## orthorhombic La$_{3}$SiO$_{2}$N$_{3}$ in Fmm2
G0W0 with the Wannier-Mott model (from r²SCAN) results
remark: estimated for the indirect exciton, with the direct one at 2.81 eV, and with the binding by the Wannier-Mott model
computed optical gap E$_{opt}$ from G_0W_0 plus the Bethe-Salpeter equation: 2.64 eV

## orthorhombic ScSBr in Pmmn
r2SCAN meta-GGA results
total magnetic moment per atom: 0.00 μ_B/atom

## ilmenite-type magnesium metastannate
r2SCAN meta-GGA results
shear modulus of elasticity: 85 GPa
Young's modulus (Y): 216 GPa

## tetragonal Ag$_{3}$PS$_{4}$ (silver tetrathiophosphate) in I$\bar{4}$2m
the RPA on the bulk modulus (on r²SCAN's orbitals) results
B$_{RPA}$: 59.7 GPa

## monoclinic Ba$_{2}$SiTe$_{4}$ in P2$_{1}$/m
r²SCAN+rVV10 results
total magnetic moment per atom: 0.00 μ_B/atom

## NaBiHf2O6 in Pmn21
HSE06 hybrid DFT results
ΔE$_{f}$: -2.69 eV atom⁻¹

## triclinic SnRbS$_{3}$ in P$\bar{1}$
r²SCAN+rVV10 results
mass per unit volume: 3.56 g/cm³
decomposition energy (negative if stable): 9 meV/atom
cohesive energy (E$_{coh}$): 3.54 eV atom⁻¹

## ZrRhAs in F-43m
r2SCAN meta-GGA results
volume per atom: 18.7 Å^3/atom

## monoclinic Mg$_{2}$GeSiN$_{4}$ in Pc
derived from DFT (r²SCAN) results
band gap of the r2SCAN starting point for G0W0: 4.08 eV

## tetragonal Bi$_{2}$Th$_{3}$N$_{2}$ in I4/mmm
r2SCAN meta-GGA results
shear modulus of elasticity: 18 GPa
Young's modulus (Y): 51 GPa

## tetragonal AlReGe in P4/nmm
r2SCAN meta-GGA results
total magnetic moment per atom: 0.00 μ_B/atom

## cubic ReCr$_{2}$ in Fd$\bar{3}$m
r2SCAN meta-GGA results
mass per unit volume: 12.98 g/cm³
decomposition energy (negative if stable): 192 meV/atom
cohesive energy (E$_{coh}$): 4.65 eV atom⁻¹
N(E$_{F}$): 1.03 per eV per atom

## tetragonal Al$_{4}$C$_{2}$SeS in I$\bar{4}$
r2SCAN meta-GGA results
ΔE$_{f}$: -0.64 eV atom⁻¹

## In2O(PO4) in P-1
AFQMC on the volume (with the RPA's size correction) results
bulk modulus from auxiliary-field quantum Monte Carlo: 94.7 GPa
equilibrium volume V$_{0}$ from auxiliary-field QMC: 12.35 Å^3/atom
volume correction ΔV/V from AFQMC: -1.5 %
experiment: volume = 12.28 Å³/atom (diffraction)

## RuSi4P4 in P1
r²SCAN+rVV10 results
shear modulus of elasticity: 97 GPa
Young's modulus (Y): 233 GPa

## tetragonal CsBrO$_{4}$ (cesium perbromate) in I4$_{1}$/amd
r²SCAN+rVV10 results
ΔE$_{f}$: -0.49 eV atom⁻¹